1. TiNi4Pt [F-43m]: EAM (force field) (remark: without LO-TO splitting) top optical phonon 437 cm-1
2. Y3GaSe2 [Immm], -2% (001) biaxial strain: r²SCAN (remark: without LO-TO splitting) top optical phonon 214 cm-1
3. CdHOBr [P63mc], +3% (0001) biaxial strain: GGA-PBEsol (remark: without LO-TO splitting) top optical phonon 3543 cm-1
4. copper(I) tetracyanoborate (CuBC4N4) [P-43m], -1.6% (001) biaxial strain: GGA-PBEsol (remark: without LO-TO splitting) top optical phonon 2269 cm-1
5. Al4NP3 [R3m]: HSE (remark: without LO-TO splitting) top optical phonon 710 cm-1
6. Zr3SSe3Te2 [P3m1]: r2SCAN+D3(BJ) (remark: without LO-TO splitting) top optical phonon 301 cm-1
7. NiPtCuAl [Pmmm]: GGA-PBEsol (remark: without LO-TO splitting) top optical phonon 304 cm-1
8. magnesium oxide (MgO) [P42/mnm]: optB88-vdW (remark: without LO-TO splitting) top optical phonon 610 cm-1; vs observed: MgO (rocksalt, Fm-3m): highest zone-centre phonon 401 cm⁻¹ (powder, IR absorption)
9. Rb2PbCd2Se4 [C2/m], [010] axis strained uniaxially by +1%: GGA-PBEsol (remark: without LO-TO splitting) top optical phonon 198 cm-1
10. Pt4S2Se5Te [P3m1], +0.5% (0001) biaxial strain: rVV10 (remark: without LO-TO splitting) top optical phonon 281 cm-1
11. Rb2KAu3Bi2 [R-3m]: GGA-PBEsol (remark: without LO-TO splitting) top optical phonon 159 cm-1
12. ScRuNiGa [F-43m], at the lattice parameters of ScRuNiAl: GAM (remark: without LO-TO splitting) top optical phonon 279 cm-1
13. InRhPdZn [F-43m]: HSE (remark: without LO-TO splitting) top optical phonon 187 cm-1
14. γ-CuTi-type TiAg: optB88-vdW (remark: without LO-TO splitting) top optical phonon 297 cm-1
15. AlB2-type chromium diboride [P6/mmm], +2.25% (11-20) biaxial strain: GGA-PBEsol (remark: without LO-TO splitting) top optical phonon 940 cm-1
16. Fr2LuAgBr6 [Fm-3m]: r2SCAN+D3(BJ)-ATM (remark: without LO-TO splitting) top optical phonon 188 cm-1